tetragonal AgTaO₃ (P4/mbm); hybrid DFT (HSE06); net spin moment: 0.00 μB/atom
Bi4Te5S (R-3m), temperature: 300; Boltzmann equation in PET-MAD (on a structure that the potential relaxed and DFT didn't); mean phonon thermal conductivity κ_ph at room temperature from the Peierls-Boltzmann equation with a learned interatomic potential: 1.40 W/(m·K); isotropic average of κ_l at room temperature in the absence of isotopic disorder (MLFF-based Boltzmann transport calculation): 1.40 W/(m·K); average phonon linewidth-to-frequency ratio at room temperature from the Boltzmann transport equation with a machine-learned interatomic potential: 4.0 %; thermal-conductivity-weighted median phonon mean free path at room temperature from the BTE with a machine-learning interatomic potential: 27.5 nm
In2S3 (Fddd); r2SCAN+rVV10; volume: 22.6 A^3/atom; vs measured: In2S3 (R-3c): volume 21.83 Å³/atom (diffraction)
monoclinic YTiNbO₆ (P2₁/m); DFT (r2SCAN) (remark: without LO-TO splitting); highest-frequency Γ mode without LO–TO splitting: 870 1/cm
monoclinic TiO(SO₄) (P2₁/c); r2SCAN+rVV10; net spin moment: 0.00 μB/atom
monoclinic SbSCl (P2₁/m); r2SCAN+D4; volume: 28.4 A^3/atom
monoclinic KBiO₂ (C2/c); rev-vdW-DF2; theoretical energy gap: 1.70 eV
cubic HfCuSn (F4̄3m); DFT (r2SCAN); volume: 19.5 A^3/atom
RaAuH2 (Cmcm); DFT (r2SCAN); net spin moment: 0.00 μB/atom
orthorhombic SiSeS (I2₁2₁2₁); hybrid DFT (HSE06); theoretical energy gap: 3.56 eV
Te2ICl (R3m); vdW-DF-cx; volume: 32.3 A^3/atom
trigonal CsBe₂Cl₅ (P31m); r2SCAN+rVV10; theoretical density: 2.84 g/cc; ΔE vs. competing phases: -3 meV per atom; E_coh per atom: 3.81 eV per atom
zinc-blende CdTe (F4̄3m), temperature: 300, bands: hse06, carriers: electrons, doping: 19; strained cells' stresses (r2SCAN); longitudinal modulus used as AMSET input: 59 GPa
orthorhombic Li₂Al₂SiS₆ (Fdd2); DFT (r2SCAN); theoretical density: 2.04 g/cc; ΔE vs. competing phases: 43 meV per atom; E_coh per atom: 4.21 eV per atom
rhombohedral Sc₂Se₃ (R3̄); DFT (r2SCAN); net spin moment: 0.00 μB/atom
Cs2AlBrF4 (P4/mmm); r2SCAN+rVV10; volume: 19.6 A^3/atom
tetragonal Ni₄PdInP (P4/mmm); DFT (r2SCAN); net spin moment: 0.00 μB/atom
CsSb2I5Cl2 (Fmm2); r2SCAN+rVV10 (remark: or more); maximum directional electron effective mass: 50 mₑ; hole effective mass in the heaviest direction: 50 mₑ
Ho3Mg2P4 (R-3m); DFT (r2SCAN); volume: 21.1 A^3/atom
CuTeSeCl (P21/c); r2SCAN+rVV10; electron DOS mass: 1.51 mₑ; lightest principal electron mass: 0.72 mₑ; maximum directional electron effective mass: 5.22 mₑ; energy separation to the next conduction band at the CBM: 0.51 eV; density of states effective mass of holes m_dh: 3.84 mₑ; hole effective mass in the lightest direction: 1.66 mₑ
tetragonal CsRb₃NaH₅ (P4/nmm); r2SCAN+rVV10; theoretical density: 2.79 g/cc; ΔE vs. competing phases: 6 meV per atom; E_coh per atom: 1.89 eV per atom
rock-salt ZrB (Fm3̄m); r2SCAN+rVV10; formation enthalpy: -0.45 eV per atom
rhombohedral Hf₃BN (R3̄m); DFT (r2SCAN); D(E_F): 0.64 per eV per atom
rhombohedral BaCu₂Ga (R3̄m); DFT (r2SCAN); ρ(300 K): 22.1 μΩ cm